Simulation summary

Hartree-Fock gives In3Al3P2As4 (space group No. 156) (-1.5% biaxial strain in the (0001) plane) a calculated band gap of 6.63 eV. PBEsol+DMFT predicts that NiAs-type VS (space group No. 194) (at 7.5 GPa) has a calculated band gap of 0.00 eV. r2SCAN predicts that ScInGaAlAs4 (space group Pm) has a calculated band gap of 0.98 eV. HSE06 gives Ca2Hf2S3O3 (space group No. 42) a calculated band gap of 2.57 eV. mBEEF gives LaLu2TaO7 (space group No. 63) a calculated band gap of 3.88 eV. HSE12s predicts that Ir3Co (space group No. 139) (-1% uniaxial strain along [001]) has a calculated band gap of 0.00 eV. HSE03 predicts that CoAgCu2 (space group No. 25) has a calculated band gap of 0.00 eV. PBEsol+D3 gives rock-salt ZnO (space group Fm-3m) (-0.75% uniaxial strain along [001]) a calculated band gap of 0.79 eV. Experimentally, unstrained ZnO (P63mc) has a band gap of 3.3 eV (298 K). HSE06 gives antifluorite Mg2Ge (space group No. 225) a calculated band gap of 0.55 eV. When Mg2Ge (Fm-3m) is measured, the band gap is 0.57 eV (optical indirect gap). PBEsol+DMFT gives FeSi-type CoGe (-0.75% biaxial strain in the (111) plane) a calculated band gap of 0.00 eV. In the lab, unstrained CoGe (P213) shows a band gap of 0 eV (metallic, no gap). LMBJ predicts that CaLi4P2 (space group No. 166) has a calculated band gap of 1.85 eV. HSE06 predicts that ordered RbZnP0.5As0.5 (space group No. 156) has a calculated band gap of 0.61 eV. DD-RSH-CAM gives CoTeBr (space group No. 156) (on the lattice of RhTeBr) a calculated band gap of 1.67 eV. HSE06 gives InGa3P2As2 (space group P3m1) a calculated band gap of 1.37 eV. HSE06 predicts that LaLi3Al2 (space group P6/mmm) (+0.5% uniaxial strain along [11-20]) has a calculated band gap of 0.00 eV. HSE06 predicts that BaNbS3 (space group No. 221) (+1.5% biaxial strain in the (001) plane, other dimensions held) has a calculated band gap of 0.00 eV.